DFT results

crystal, space group, case, functional, remark, highest optical phonon frequency at Γ [1/cm], measured
YPbPS, "P4/mmm, tetragonal", (001) plane strained biaxially by -1.5%, DFT (PBE), without LO-TO splitting, 219, -
CuScO2, "R3m, rhombohedral", with the lattice vectors of CuGaO2, DFT (PBEsol), without LO-TO splitting, 606, -
Pb2CGe, P3m1, -, PBE+D3(BJ), without LO-TO splitting, 432, -
AlB2-type YB2, "P6/mmm, hexagonal", "+2% (0001) biaxial strain, out-of-plane dimension fixed", DFT (PBE), without LO-TO splitting, 567, -
Na2AgI3, P-3m1, +0.8% biaxial strain in the (0001) plane, SevenNet-0 (machine-learned potential), without LO-TO splitting, 153, -
Ba2RuSnO6, "P4/mmm, tetragonal", -, MACE-MPA-0 (machine-learned potential), without LO-TO splitting, 615, -
CdZnSeTe, "R3m, rhombohedral", -, DFT (PBE), without LO-TO splitting, 172, -
In3Sn, "Cm, monoclinic", -, DFT (PBEsol), without LO-TO splitting, 159, -
ZnGeN2, R-3m, -, PET-OMat-S (machine-learned potential), without LO-TO splitting, 594, "ZnGeN2 (Pna21): highest zone-centre phonon = 785.9 cm⁻¹ (single crystal, polarized micro-Raman)"
hexagonal Na3Sb, -, -, vdW-DF-cx, without LO-TO splitting, 206, -
tetragonal Zr2Fe, -, -, DFT-LDA, without LO-TO splitting, 263, -
MnCrGe2, Fm-3m, -, MACE-MPA-0 (machine-learned potential), without LO-TO splitting, 139, -
vacancy-ordered double perovskite Rb2HfCl6, "Fm-3m, cubic", -, PET-OMat-S (machine-learned potential), without LO-TO splitting, 321, -
BaPd2Sb2, "P4/mmm, tetragonal", -, r2SCAN meta-GGA, without LO-TO splitting, 184, -
HfTiN2, "P-6m2, hexagonal", -, PET-OMAD-S (machine-learned potential), without LO-TO splitting, 680, -
Ga3AsSb2, "I-4m2, tetragonal", with the lattice vectors of In3AsSb2, DFT (PBEsol), without LO-TO splitting, 188, -
HfNiSi, "F-43m, cubic", (001) plane strained biaxially by -0.75%, PW91, without LO-TO splitting, 310, -
LiO, "P42/mmc, tetragonal", with the lattice vectors of AgO, MACE-MPA-0 (machine-learned potential), without LO-TO splitting, 309, "unstrained LiO (P63/mmc): highest zone-centre phonon = 790 cm⁻¹ (powder, Raman)"
litharge (PbO), -, -, PBE+D3(BJ), without LO-TO splitting, 396, -
HfZrS4, "P-3m1, trigonal", -, PBE+D3(BJ), without LO-TO splitting, 346, -
In2SiS, "R3m, rhombohedral", -, SevenNet-0 (machine-learned potential), without LO-TO splitting, 294, -
B2NP, "R3m, rhombohedral", -, GFN1-xTB (tight binding), without LO-TO splitting, 953, -
InGaNAs, "R3m, rhombohedral", -, DFT (PBEsol), without LO-TO splitting, 542, -
PtCoPd, "Imm2, orthorhombic", -, PET-OMat-S (machine-learned potential), without LO-TO splitting, 196, -